Bi₄Ir₆O₁₉ [I23, No. 197] was studied in r2SCAN (remark: the magnetic order is undecided), where its net spin moment equals 0.06 μB per atom. AgCdAlTe₃ [C222₁, No. 20] (carriers: holes) was studied in HSE06 with spin-orbit coupling where it matters, averaged at 300 K, over all directions, where its average hole effective mass (HSE06) equals 0.59 m_0. Within r2SCAN, a (111)-oriented Co₂FeAl surface [Fm3̄m, No. 225] is found to have a specific surface energy of 2.90 J/m^2. Within r2SCAN, Fe3Co4Ge2 [P-3m1] is found to have a rigidity modulus of 103 GPa and an elastic modulus (E) of 264 GPa. ZrNbGa [P6₃/mmc, No. 194] was studied in r2SCAN+rVV10, where its rigidity modulus equals 75 GPa and its elastic modulus (E) equals 191 GPa. Au₂O(SeO₃)₂ [Pba2, No. 32] was studied in HSE06, where its computed E_g equals 3.00 eV. K₃Au₅Pb [Imma, No. 74] was studied in r2SCAN, where its rigidity modulus equals 17 GPa and its elastic modulus (E) equals 44 GPa. Fe₂CoGa [F4̄3m, No. 216] was studied in r2SCAN, where its volume per atom equals 11.7 A^3/atom. Measurements on Fe2CoGa (Fm-3m) find a volume of 11.99 Å³/atom (diffraction).